First-principles data

## GeSb2O5 [Pnma]
hybrid DFT (HSE06) results
calculated lowest direct bandgap: 3.04 eV
calculated electronic band gap Eg with SOC included: 2.63 eV

## Cs2BeO2 [P21/c]
hybrid DFT (HSE06) results
calculated lowest direct bandgap: 4.49 eV
calculated electronic band gap Eg with SOC included: 4.40 eV

## Sr2MnO4 [I4/mmm]
DFT (r2SCAN) results
calculated lowest direct bandgap: 1.18 eV

## Ca3BiN [P63/mmc]
hybrid DFT (HSE06) results
calculated lowest direct bandgap: 1.25 eV

## CdAlON [Pca21]
hybrid DFT (HSE06) results
calculated lowest direct bandgap: 2.46 eV
density ρ: 5.54 g/cm3
formation energy with respect to competing phases: 247 meV per atom

## LaTa7O19 [P-6c2]
r²SCANh results
calculated lowest direct bandgap: 4.54 eV
calculated electronic band gap Eg with SOC included: 4.41 eV
density ρ: 8.45 g/cm3
formation energy with respect to competing phases: -16 meV per atom

## ilmenite-type ZnGeO3
hybrid DFT (HSE06) results
calculated lowest direct bandgap: 4.64 eV
density ρ: 6.25 g/cm3
formation energy with respect to competing phases: 37 meV per atom

## pekovite (SrSi2B2O8)
hybrid DFT (HSE06) results
calculated lowest direct bandgap: 7.46 eV
calculated electronic band gap Eg with SOC included: 7.46 eV

## BeGeAsP [Cc]
hybrid DFT (HSE06) results
calculated lowest direct bandgap: 1.71 eV
density ρ: 4.21 g/cm3
formation energy with respect to competing phases: 4 meV per atom

## CaGe4O9 [C2]
r²SCANh results
calculated lowest direct bandgap: 5.03 eV
density ρ: 4.68 g/cm3
formation energy with respect to competing phases: 26 meV per atom
experimental value: CaGe4O9 (hexagonal): density = 4.61 g/cm³

## ScMoO4 [Pbcn]
r²SCAN0 results
calculated lowest direct bandgap: 2.66 eV
density ρ: 5.01 g/cm3
formation energy with respect to competing phases: 28 meV per atom

## YBiO3 [R3c]
hybrid DFT (HSE06) results
calculated lowest direct bandgap: 4.70 eV
calculated electronic band gap Eg with SOC included: 4.14 eV
density ρ: 7.03 g/cm3
formation energy with respect to competing phases: 64 meV per atom
experimental value: YBiO3 (defective fluorite-type cubic, Fm-3m): smallest direct gap = 3.6 eV (film, spectroscopic ellipsometry and optical transmission)

## Sr6ScGa(BO3)6 [R-3]
hybrid DFT (HSE06) results
calculated lowest direct bandgap: 6.83 eV
calculated electronic band gap Eg with SOC included: 6.73 eV

## Li5ReN4 [Pmmn]
r²SCANh results
calculated lowest direct bandgap: 4.04 eV
calculated electronic band gap Eg with SOC included: 4.04 eV
density ρ: 4.31 g/cm3
formation energy with respect to competing phases: -99 meV per atom

## ZnBe2Te3 [Cc]
hybrid DFT (HSE06) results
calculated lowest direct bandgap: 3.14 eV

## AgIn3As2Se2 [P-4m2]
hybrid DFT (HSE06) results
calculated lowest direct bandgap: 0.49 eV